Simulation summary

r2SCAN meta-GGA predicts that tetragonal HgZn$_{10}$Pb in I4$_1$/amd has an atomic volume of 16.5 Å3/atom. HSE06+D3 gives rhombohedral Bi$_2$SnTe$_4$ in R$\bar{3}$m an atomic volume of 31.9 Å3/atom. r2SCAN meta-GGA predicts that cubic Mg$_8$Pd$_9$Sn$_8$ in F$\bar{4}$3m has an atomic volume of 20.1 Å3/atom. r2SCAN meta-GGA predicts that rhombohedral Fr$_2$Rb$_2$Se in R$\bar{3}$m has an atomic volume of 70.3 Å3/atom. r2SCAN meta-GGA gives triclinic Cs$_2$TiSnW$_2$O$_8$(AsO$_4$)$_2$ in P1 an atomic volume of 18.6 Å3/atom. r2SCAN+rVV10 predicts that orthorhombic Tb$_7$HfS$_{12}$ in Pnnm has an atomic volume of 21.2 Å3/atom. r2SCAN meta-GGA gives orthorhombic Ca$_2$RhO$_4$ in Cmce an atomic volume of 12.4 Å3/atom. rev-vdW-DF2 gives rhombohedral Zr$_2$N in R$\bar{3}$m an atomic volume of 16.2 Å3/atom. r2SCAN meta-GGA gives trigonal Ca$_5$Ti$_3$Ta$_4$N$_{12}$ in P$\bar{3}$m1 an atomic volume of 11.5 Å3/atom. r2SCAN+rVV10 gives orthorhombic K$_2$ReN$_3$ in Cmcm an atomic volume of 20.0 Å3/atom. r2SCAN meta-GGA gives tetragonal Nd$_2$SmGa$_5$O$_{12}$ in I4$_1$/acd an atomic volume of 12.2 Å3/atom. r2SCAN+rVV10 predicts that monoclinic Rb$_2$ZnSnTe$_4$ in C2/c has an atomic volume of 38.4 Å3/atom. DFT (PBEsol) predicts that cubic TmH$_2$ has an atomic volume of 10.6 Å3/atom. When TmH2 (Fm-3m) is measured, the volume is 10.99 Å³/atom (diffraction). r2SCAN meta-GGA predicts that orthorhombic Rb$_{10}$Cu$_2$Cd$_3$Sn$_3$Sb$_2$ in Cmcm has an atomic volume of 39.7 Å3/atom. HSE06+D3 predicts that tetragonal Si$_2$CS$_2$ in I$\bar{4}$m2 has an atomic volume of 15.7 Å3/atom. r2SCAN meta-GGA predicts that PtSn4 in Ccce has an atomic volume of 23.9 Å3/atom. In the lab, it shows a volume of 23.39 Å³/atom (diffraction). r2SCAN meta-GGA predicts that tetragonal Bi$_2$O$_2$Te in I4/mmm has an atomic volume of 20.4 Å3/atom. r2SCAN meta-GGA gives tetragonal Ac$_2$MgO$_4$ in I4/mmm an atomic volume of 14.7 Å3/atom. r2SCAN meta-GGA gives tetragonal Mo$_5$IrB$_4$ in P4/m an atomic volume of 11.3 Å3/atom. r2SCAN meta-GGA predicts that K7GaAs2 in C2/m has an atomic volume of 53.4 Å3/atom. r2SCAN+rVV10 gives monoclinic PbBi$_2$Te$_4$ in C2/c an atomic volume of 36.3 Å3/atom. r2SCAN meta-GGA predicts that tetragonal Ta$_4$CrSi$_3$ in I4/mcm (no spin) has an atomic volume of 14.9 Å3/atom. r2SCAN meta-GGA gives trigonal Ta$_7$Ru$_5$ in P$\bar{3}$m1 an atomic volume of 16.0 Å3/atom. r2SCAN meta-GGA gives trigonal BaHgBi in P3m1 an atomic volume of 36.3 Å3/atom.